Calculated properties

crystal & symmetry & system & method & remark & result & observed \\
\hline
ordered BCl$_{0.5}$Br$_{2.5}$ & Pm & - & rev-vdW-DF2 & - & formation energy -0.8 eV/atom & - \\
TlCuSe & P63/mmc & - & LDA & - & formation energy -0.2 eV/atom & TlCuSe (P4/nmm): formation enthalpy = -81.37 kJ/mol, or -0.2811 eV/atom (298 K, EMF) \\
W3TiS7Te & P3m1 & - & LDA & doubtful: it includes the strain energy of another functional's geometry & formation energy -1.0 eV/atom & - \\
IrO$_6$PtRa & P312 & - & GGA-PBEsol & - & lattice constant a 5.317 Å; lattice constant c 5.705 Å; density 8.432 g/cm³; mean distance to the nearest neighbour 2.044 Å & - \\
Zr2NiS4 & Cm & - & r²SCAN & - & volume 19 Å³/atom & - \\
xenon & Fm-3m & under an applied pressure of 4 GPa & HSE06+D3 & - & calculated smallest direct gap 7.694 eV & Xe (solid, Fm-3m) at ambient pressure: band gap = 9.3 eV (55 K) \\
VMnNi2 & I4/mmm & - & r2SCAN+rVV10 & doubtful & magnetic moment 0.6 μB/atom & - \\
Ca3Sn2O7 & I4/mmm & - & HSE & - & calculated smallest direct gap 4.607 eV; hole mass (harmonic mean over directions) 1.186 m_e & - \\
C$_{28}$H$_{16}$S$_2$ & P2$_1$/c & under an applied pressure of 3 GPa & r2SCAN+D3(BJ) & - & longest distance from S to its first shell of neighbours 1.738 Å; change in volume -12.62 % & - \\
HfO$_6$SnZn$_2$ & R3 & - & HSE & - & calculated smallest direct gap 4.185 eV & - \\
AgCu$_3$Si$_2$Te$_8$Zn$_2$ & C2 & +1% equibiaxial strain in (010) & PET-OMAD-S (machine-learned potential) & - & volume 27 Å³/atom & - \\
hcp aluminium & - & - & LDA & - & volume 16 Å³/atom & Al (Fm-3m): volume = 16.41 Å³/atom (diffraction) \\
As$_2$AuIn & C2/m & (001)-plane biaxial strain: +1.6%, cell clamped out of plane & GGA-PBEsol & - & density of states within about 0.2 eV of the Fermi level 0.251 states/eV per atom; mean Fermi velocity 8.871 10⁵ m/s; energy relative to the unstrained cell 5.285 meV/atom; mean in-plane stress, positive in tension 2.571 GPa & - \\
ordered Cs$_2$AgP$_{0.5}$As$_{0.5}$ & Amm2 & +0.8% equibiaxial strain in (100) & GGA-PBEsol & doubtful & electron effective mass 0.36 m_e & - \\
GaTiZnZr & I-4m2 & -1.2% equibiaxial strain in (001) & r²SCAN & - & volume 17 Å³/atom & - \\
ordered Ba$_{0.5}$Sr$_{0.5}$Sc$_2$O$_4$ & F-43m & - & SevenNet-0 (machine-learned potential) & - & formation energy -3.3 eV/atom & - \\
LaBr3 & R-3 & - & HSE06+D3 & - & volume 42 Å³/atom & LaBr3 (P63/m): volume = 30.98 Å³/atom (diffraction) \\
Sb$_3$Sc$_2$Y & I4/mmm & - & r²SCAN & without LO-TO splitting & highest zone-center phonon 203 cm-1 & - \\
Pb5ZnSe6 & C2/m & - & vdW-DF2 & - & calculated band gap 0.8 eV & - \\
elemental nitrogen & P6$_3$/mmc & -1% equibiaxial strain in (0001) & DD-r2SCANH & - & calculated band gap 14.4 eV & N2 (Pa-3): optical gap = 8.5 eV (film, 6 K, VUV absorption) \\
Al$_2$Pd$_5$Y & I4/mmm & under an applied pressure of 5 GPa & r²SCAN & - & change in volume -3.059 % & - \\
ordered MnClBr$_{0.5}$I$_{0.5}$ & R3m & +1% axial strain along [0001] at fixed cross-section & HSE & - & calculated band gap 2.9 eV & - \\
BaPbTi2O6 & Pmm2 & - & evGW0@r2SCAN & - & calculated smallest direct gap 4.524 eV & - \\
C$_3$H$_5$N$_5$ & P2$_1$/c & under an applied pressure of 1 GPa & r2SCAN+D3(BJ) & - & volume 8 Å³/atom & C3H5N5 (P21/c) at ambient pressure: volume = 9.01 Å³/atom (298 K, diffraction) \\
ZrNb3N4 & Pm-3m & - & PET-MAD-S 1.6 (machine-learned potential) & - & volume 11 Å³/atom & - \\
ordered In$_{0.125}$Al$_{0.875}$As$_{0.875}$P$_{0.125}$ & Cm & +1.5% equibiaxial strain in (100) & GGA-PBEsol & doubtful & electron effective mass 0.33 m_e & - \\
RbLiMoO4 & P31c & +1% biaxial strain in the (0001) plane, other dimensions held & r²SCAN & doubtful & hole mass (harmonic mean over directions) 3.808 m_e & - \\
Na2AgF3 & P-3m1 & - & r²SCAN & - & volume 13 Å³/atom & - \\
ordered MnIr$_2$Ga$_{0.5}$Al$_{0.5}$ & P4/mmm & - & MACE-MPA-0 (machine-learned potential) & - & elastic constant C44 137.3 GPa; Poisson's ratio (Hill average) 0.356; longitudinal speed of sound in a polycrystal 4.884 km/s; transverse speed of sound in a polycrystal 2.309 km/s; elastic Debye temperature 321.3 K & - \\
TlSe-type In$_{0.5}$Ga$_{0.5}$Se & I4/mcm & +2.4% equibiaxial strain in (001) & GGA-PBEsol & - & energy relative to the unstrained cell 5.103 meV/atom; mean in-plane stress, positive in tension 1.329 GPa & - \\
AsLaSeSr & C2 & - & PET-MAD-S 1.6+D3(BJ) (machine-learned potential) & - & formation energy -2.1 eV/atom & - \\
LuSbO4 & I41/a & - & BEEF-vdW & doubtful & hole mass (harmonic mean over directions) 4.430 m_e & - \\